Calculated properties

DFT (PBEsol) run on AlGaInAs3 (Imm2), (100) facet, 4.1 Å slab finished: E_vac − E_VBM = 5.18 eV
DFT (PBEsol) run on Zn2SSe (Cm), (010) surface, 9.7 Å film finished: E_vac − E_VBM = 5.82 eV
HSE06@PBE run on CdHgZnTe3 (Imm2), (100) surface, 9.0 Å film finished: E_vac − E_VBM = 5.50 eV
PBE+D3(BJ) run on CaKCO3F (P-6m2), (11-20) facet, 5.1 Å slab finished: E_vac − E_VBM = 5.46 eV
PBE+D3(BJ) run on Sb2SSeTe (R3m), two-dimensional structure, 3L (remark: doubtful) finished: E_vac − E_VBM = 4.75 eV
DFT (PBEsol) run on wurtzite GaN (P63mc), (10-10) surface, 8.3 Å film finished: E_vac − E_VBM = 5.74 eV; vs expt.: GaN (P63mc): ionisation energy = 7.5 eV (p-type; sum of electron affinity and band gap)
DFT-LDA run on GaCuSSe (Cc), (010) facet, 11.5 Å slab finished: E_vac − E_VBM = 5.33 eV
rev-vdW-DF2 run on ordered Cd0.5Hg0.5Se0.5Te0.5 (R3m), (11-20) facet, 8.9 Å slab finished: E_vac − E_VBM = 5.31 eV
DFT (PBEsol) run on SnGe (F-43m), (110) surface, 4.4 Å film, hydrogen-capped finished: E_vac − E_VBM = 4.93 eV
DFT (PBE) run on ordered Cd0.5Hg0.5Te (R3m), (11-20) facet, 7.1 Å slab finished: E_vac − E_VBM = 5.12 eV
SCAN run on AlIn2P2As (Cm), (010) facet, 8.2 Å slab finished: E_vac − E_VBM = 5.51 eV
DFT (PBE) run on LiNbO3-type lithium tantalate, (11-20) facet, 5.1 Å slab finished: E_vac − E_VBM = 6.39 eV
HSE06@PBE run on YKS2 (R-3m), (11-20) facet, 4.0 Å slab finished: E_vac − E_VBM = 6.04 eV
DFT (r2SCAN) run on Ge2BiSbTe5 (Cm), (010) facet, 6.2 Å slab finished: E_vac − E_VBM = 4.70 eV
DFT (PBE) run on Na2TaNbO6 (R-3), (11-20) surface, 8.2 Å film finished: E_vac − E_VBM = 6.53 eV
DFT (PBEsol) run on SnSrP, (001)-oriented film, thickness ≈ 9 Å, indices referred to the ordered cell, In substituted for the outermost Sn finished: E_vac − E_VBM = 4.66 eV
DFT-LDA run on W4S3O5, two-dimensional structure (remark: doubtful) finished: E_vac − E_VBM = 5.49 eV
DFT (PBE) run on InBP2, (11-20) film, about 7 Å thick (on the ordered crystal's own axes), with N for the outermost P finished: E_vac − E_VBM = 4.61 eV
r2SCAN+D3(BJ)-ATM run on ordered Sc0.75In0.25N (P4/mmm), (110) facet, 4.6 Å slab finished: E_vac − E_VBM = 3.91 eV
PW91 run on Ge3SSeTe (Cm), (010) facet, 10.0 Å slab finished: E_vac − E_VBM = 5.04 eV
DFT-LDA run on InAlSb2 (R3m), (11-20) surface, 11.2 Å film finished: E_vac − E_VBM = 4.90 eV
DFT (PBEsol) run on sodium sulphide (Na2S), (111)-oriented film, approximately 11 Å thick, with Li on the outermost Na sites finished: E_vac − E_VBM = 5.17 eV
optB88-vdW run on BiSbSe2Te (R3m), two-dimensional structure, 3L finished: E_vac − E_VBM = 5.46 eV
DFT (PBEsol) run on molybdenum ditelluride (MoTe2), neutral Mo on the Te site (Mo_Te) in a sheet, 36 atoms per supercell (remark: doubtful) finished: E_vac − E_VBM = 4.30 eV
HSE06@PBE run on orthorhombic AIS, (010) facet, 8.2 Å slab finished: E_vac − E_VBM = 6.67 eV
DFT (PBEsol) run on zinc-blende CdTe (F-43m), (110) surface, 6.9 Å film finished: E_vac − E_VBM = 5.25 eV; vs expt.: ionisation energy = 5.8 eV ((110) face)
HSE06@PBE run on NaSbTe2 (P3m1), (11-20) facet, 15.6 Å slab (remark: doubtful: the cells may differ in a second way, such as a distortion that only some of them made, so their differences needn't come from the stated change) finished: E_vac − E_VBM = 5.42 eV
HSE06@PBE run on CdTeMoO6 (P-42_1m), two-dimensional structure, 1-layer finished: E_vac − E_VBM = 8.87 eV
HSE06@PBE run on 3R-tungsten disulphide (R3m), two-dimensional structure, 2L (remark: doubtful) finished: E_vac − E_VBM = 5.53 eV; vs expt.: WS2 (R3m): ionisation energy = 5.74 eV (film, 1 layer)
DFT-LDA run on tetragonal stannous oxide, two-dimensional structure, 2L finished: E_vac − E_VBM = 4.65 eV; vs expt.: SnO (P4/nmm): ionisation energy = 4.65 eV (film, p-type, measured in air, photoelectron spectroscopy in air)
DFT (PBEsol) run on GaSc2N3 (P-3m1), (10-10) facet, 5.4 Å slab finished: E_vac − E_VBM = 5.24 eV
DFT (PBEsol) run on GaAlInSe2S, two-dimensional structure (remark: doubtful) finished: E_vac − E_VBM = 5.90 eV